Computed values

α-GeSe (Pnma), sheet, 1 layer
functional: rev-vdW-DF2
cleavage energy: 0.5 J/m²

CoCu (P-6m2), (11-20) surface, 7.4 Å film
functional: RPBE
net magnetic moment: 0.8 μB per atom

MoSeTe (P-3m1), sheet, 2 layers
functional: GGA-PBEsol
electron affinity: 4.4 eV

Pt2GeSi (Pmn21), (100) face, 9.1 Å thin film
functional: rSCAN
remark: doubtful: it includes the strain energy of another functional's geometry
surface energy: 1.4 J/m²

MgRuN2 (R3m), (11-20) face, 4.9 Å thin film
functional: GGA-PBE
work function: 4.0 eV

NaSnP (P63mc), (11-20) surface, 9.8 Å film
functional: PBE0@PBE
theoretical smallest direct gap: 1.318 eV

Ge3Si (C2/m), P substituting for Si, +1% biaxial strain in the (11-20) plane, 1/8 doping
functional: GGA-PBE
remark: doubtful: it includes the strain energy of another functional's geometry
substitution energy: 0.3 eV

InGaP2 (Pmn21), Sn substituting for Ga, -2.25% biaxial strain in the (001) plane, 1/8 doping
functional: r2SCAN+rVV10
remark: doubtful: it includes the strain energy of another functional's geometry
substitution energy: 2.1 eV

Ti2SiGe (C2/m), neutral Si-on-Ge antisite defect, biaxially strained by +2.4% in the (001) plane (ordered-cell indices), supercell of 36 atoms
functional: GGA-PBE
density of states within about 0.4 eV of the Fermi level: 0.614 states/eV per atom

K2Na4MnCl8 (I4/mmm)
functional: GGA-PBEsol
theoretical band gap: 2.4 eV

MoFe2B4 (Immm)
functional: GGA-PBEsol
density of states within about 0.2 eV of the Fermi level: 0.527 states/eV per atom
spin polarisation near the Fermi level: -61.97 %
largest spin moment on one atom: 0.671 μB

rhombohedral WS2, 2D form, layer count 5
functional: LDA
remark: doubtful
electron affinity: 4.5 eV

AuCu3Sn4 (C2/m)
functional: PET-OMat-S (machine-learned potential)
formation energy: -0.1 eV per atom

ZrSe2, 2D form
functional: GGA-PBEsol
theoretical band gap: 0.3 eV

cubic Ag2O (Pn-3m)
functional: r²SCAN
volume: 18 Å³ per atom
measured: volume 17.50 Å³/atom (diffraction)

B-Ta2O5 (C2/c), (001) face, 5.4 Å thin film
functional: r²SCAN
electron affinity: 4.7 eV
measured: Ta2O5 (phase not stated): electron affinity 3.3 eV

YAlO3 (R-3c), (11-20) face, 5.3 Å thin film
functional: LDA
electron affinity: 2.5 eV

Ti4C3N (Pm-3m)
functional: GGA-PBEsol
density: 5.154 g/cm³
mean distance to the nearest neighbour: 2.135 Å
lattice constant a: 4.269 Å
mean distance from N to its 6 nearest neighbours: 2.135 Å
mean distance from C to its 6 nearest neighbours: 2.135 Å

3C-SiC (F-43m), (110) surface, 12.4 Å film, hydrogen-capped
functional: PBEsol+D3
ionization potential: 5.0 eV

Cd4ZnSe5 (I-4m2)
functional: SevenNet-0 (machine-learned potential)
elastic constant C44: 19.07 GPa
Poisson's ratio (Hill average): 0.362

GeSiO4 (Pmmm)
functional: PBE+D3
volume: 9 Å³ per atom

ThCu2Si2 (I4/mmm), (100) face, 4.1 Å thin film
functional: GGA-PBEsol
work function: 4.1 eV

FeB (Pnma), (001) face, 5.9 Å thin film
functional: LDA
remark: doubtful
density of states within about 0.2 eV of the Fermi level: 0.649 states/eV per atom
spin polarisation near the Fermi level: -42.96 %

LaHg2 (P6/mmm), (11-20) face, 5.0 Å thin film
functional: LDA
work function: 4.1 eV

HfZrSe2Te2 (P3m1), I substituting for Se (next to 3 Hf), 1 in 8
functional: PET-OMat-S (machine-learned potential)
remark: doubtful: it includes the strain energy of another functional's geometry
substitution energy: 0.6 eV

GdLuO3 (Pnma)
functional: RPBE+U
net magnetic moment: 1.4 μB per atom

fcc Pd, neutral Pd self-interstitial, 27-site supercell, all Δμ = 0 relative to the elemental phases
functional: RPBE
remark: doubtful: it includes the strain energy of another functional's geometry
formation energy: 7.3 eV

In2NAs (R3m), neutral In-on-As antisite defect, 28-site supercell, all Δμ = 0 relative to the elemental phases
functional: vdW-DF-cx
remark: doubtful: it includes the strain energy of another functional's geometry
formation energy: 0.6 eV

trigonal Te, (0001) face, 9.9 Å thin film
functional: SCAN
remark: doubtful: it includes the strain energy of another functional's geometry
surface energy: 0.4 J/m²

Fe3Ga, (111) film, about 8 Å thick, with Pt for the outermost Fe
functional: RPBE
net magnetic moment: 1.0 μB per atom

CaGe, (001) slab, approximately 8 Å thick, with Gd on the outermost Ca sites
functional: r²SCAN
net magnetic moment: 1.8 μB per atom

MnFeTe2 (P-3m1), (11-20) face, 4.1 Å thin film
functional: MACE-MPA-0 (machine-learned potential)
surface energy: 0.1 J/m²